Simulation summary

- niobium(III) nitride in Fm-3m: PBE+SOC B_0 308 GPa [lab value: bulk modulus = 348 GPa]
- intermetallic Li2InPb in Fm-3m: DFT-PBEsol B_0 38 GPa
- Li2MnSnS4 (lithium manganese tin sulfide) in I-42m: MACE-MPA-0 (machine-learned potential) B_0 41 GPa
- YSc2GaN4 in R-3m, on the lattice of YSc2InN4: MACE-MPA-0 (machine-learned potential) B_0 132 GPa
- CaSrTi2O6 in Fm-3m: DFT (LDA) B_0 203 GPa
- ordered Sn0.3Ge0.4Si0.3 in Cm: MACE-MPA-0 (machine-learned potential) B_0 60 GPa
- Ta3SbO10 in Pm: MACE-MPA-0+D3(BJ) (machine-learned potential) B_0 193 GPa
- CaCdPCl in Pmm2: DFT-PBE B_0 40 GPa
- InCuBr2I2 in P2/m: MACE-MPA-0+D3(BJ) (machine-learned potential) B_0 17 GPa
- GaTlPAs in Pmm2: PET-OMat-S (machine-learned potential) B_0 53 GPa
- ordered HgS0.5Te0.5 in R3m: DFT-PBE B_0 39 GPa
- low cristobalite (silicon(IV) oxide): RPBE B_0 24 GPa [lab value: bulk modulus = 11.5 GPa (α-cristobalite (cristobalite I))]
- ZnMgGeO4 in Imma: MACE-MPA-0 (machine-learned potential) B_0 145 GPa
- intermetallic Co2Ni3CuAl6 in Cm: PET-OMat-S (machine-learned potential) B_0 155 GPa
- Nb5Al2C3 (niobium aluminum carbide) in R-3m: PET-OMAD-S (machine-learned potential) B_0 173 GPa
- WHfCN in P3m1: PET-OMat-S (machine-learned potential) B_0 299 GPa